Calculated properties

r2SCAN gives MgWRh$_{2}$ [No. 123] an average volume per atom of 14.8 A^3/atom. r2SCAN gives AmI$_{3}$O$_{9}$ [No. 14] an average volume per atom of 15.4 A^3/atom. When it is measured, the volume is 15.39 Å³/atom (203 K, diffraction). r2SCAN gives Ra$_{2}$EuSbO$_{6}$ [No. 225] an average volume per atom of 15.9 A^3/atom. r2SCAN+U+rVV10 gives RbLiCoI$_{4}$ [No. 11] an average volume per atom of 37.0 A^3/atom. r2SCAN predicts that Mg$_{2}$Pd$_{6}$B [No. 225] has an average volume per atom of 14.5 A^3/atom. r2SCAN gives LaCo$_{2}$Al [No. 166] an average volume per atom of 19.9 A^3/atom. r2SCAN+rVV10 predicts that AmIBr [No. 62] has an average volume per atom of 31.4 A^3/atom. r2SCAN predicts that NbRuZn$_{4}$ [No. 216] has an average volume per atom of 13.8 A^3/atom. r2SCAN predicts that YMg2Zn [F-43m] has an average volume per atom of 21.7 A^3/atom. r2SCAN gives EuLu$_{2}$Se$_{3}$ [No. 164] an average volume per atom of 23.9 A^3/atom. r2SCAN predicts that Ti6MoCu [I4/mmm] has an average volume per atom of 16.2 A^3/atom. r2SCAN+rVV10 predicts that AgHg$_{2}$GaTe$_{4}$ [No. 121] has an average volume per atom of 32.4 A^3/atom. r2SCAN gives copper palladium nitride [No. 221] an average volume per atom of 11.4 A^3/atom. r2SCAN predicts that La$_{3}$RhSn$_{5}$ [No. 189] has an average volume per atom of 27.5 A^3/atom. r2SCAN predicts that Fe$_{3}$As [No. 221] has an average volume per atom of 12.8 A^3/atom. r2SCAN gives Na$_{4}$NiMn$_{3}$S$_{8}$ [No. 166] an average volume per atom of 17.9 A^3/atom.